DFT results

At the revM06 level, Ruddlesden–Popper Sr4Ti3O10 (under biaxial strain of +1.6% in the (110) plane) shows a theoretical electronic band gap of 5.33 eV. Measurements on Sr4Ti3O10 (I4/mmm) find a band gap of 3.39 eV (film, 49.3 nm, in the basal plane, ellipsometry and reflectivity).
At the DD-RSH-CAM level, Ba2 Ge1 O6 Sn1 (P2_1) shows a theoretical electronic band gap of 6.39 eV.
According to r2SCAN+rVV10, Au1 Br4 Tl1 (C2/m) (under biaxial strain of -1.5% in the (010) plane) has a theoretical electronic band gap of 0.79 eV.
According to r2SCAN-L, Ga1 Tl2 Zr1 (I4/mmm) has a theoretical electronic band gap of 0.00 eV.
At the DFT (PBEsol) level, Ga4 Mn1 Re3 Si4 (I4mm) (+3% [110] uniaxial strain, lateral dimensions fixed) shows a theoretical electronic band gap of 0.00 eV.
According to DFT (PBEsol), As2 F2 O6 Sn1 (P-3m1) has a theoretical electronic band gap of 2.00 eV.
At the sX-LDA level, S1 Zn1 (P6_3mc) shows a theoretical electronic band gap of 3.10 eV. In experiments on S1 Zn1 (phase not stated), the band gap is 3.6 eV (300 K).
At the TASK level, O3 Sr1 Zr1 (R3c) shows a theoretical electronic band gap of 5.06 eV.
At the DFT (r2SCAN) level, Ca1 Hg2 (Imma) (remark: doubtful) shows a theoretical electronic band gap of 0.00 eV.
According to hybrid DFT (HSE06), F4 H1 Li5 (R-3m) has a theoretical electronic band gap of 6.50 eV.
At the DFT-LDA level, Ga1 La1 Pd1 Zn1 (R3m) shows a theoretical electronic band gap of 0.00 eV.
At the MS0 level, CaMn2P2 (P21/m) shows a theoretical electronic band gap of 0.00 eV.